When orthorhombic CdZn3S2Te2 in Cmm2, orthorhombic (uniaxial [001] strain of +1.5%) is calculated with PET-OMAD-S (machine-learned potential), the volume is 24.8 Å³/atom.
When MgZn2O3 in Cmc21 (-2% uniaxial strain along [010]) is calculated with SevenNet-0 (machine-learned potential), the volume is 12.3 Å³/atom.
We ran rev-vdW-DF2 on YGe2SbTe5 in P3m1 (+1.6% uniaxial strain along [0001]) and found that its volume is 30.5 Å³/atom.
We ran PBE on monoclinic In2AlGaN4 in Pm, monoclinic and found that its volume is 13.4 Å³/atom.
We ran r2SCAN+rVV10 on rhombohedral MoAl in R-3m, rhombohedral and found that its volume is 15.4 Å³/atom.
We ran PBE on rhombohedral Na3H6TaO7 in R3, rhombohedral and found that its volume is 10.3 Å³/atom.
We ran MACE-MPA-0 (machine-learned potential) on cubic Ba2ZnMoO6 in Fm-3m, cubic and found that its volume is 13.9 Å³/atom.
We ran PBEsol on PbBi5 in P-62m (at 4.5 GPa) and found that its volume is 28.1 Å³/atom.
We ran PET-OMAD-S (machine-learned potential) on Y3Sc2In3N8 in Cm (+2% biaxial strain in the (010) plane) and found that its volume is 13.2 Å³/atom.
When rhombohedral In3GaAl4O12 in R3, rhombohedral (pressure: 10 GPa) is calculated with MACE-MPA-0 (machine-learned potential), the volume is 9.8 Å³/atom.
Experimentally, unstrained TiO2 (P42/mnm) has a volume of 10.41 Å³/atom (diffraction). We ran Buckingham (force field) on orthorhombic TiO2 in Pnma, orthorhombic (under biaxial strain of -4.5% in the (001) plane) (remark: doubtful: it relaxed to a cell whose proportions differ from the given one's by over 8%) and found that its volume is 16.3 Å³/atom.
We ran PBE+D3 on Mg3CdN2I2 in Cmm2 (+2.4% uniaxial strain along [010]) and found that its volume is 23.0 Å³/atom.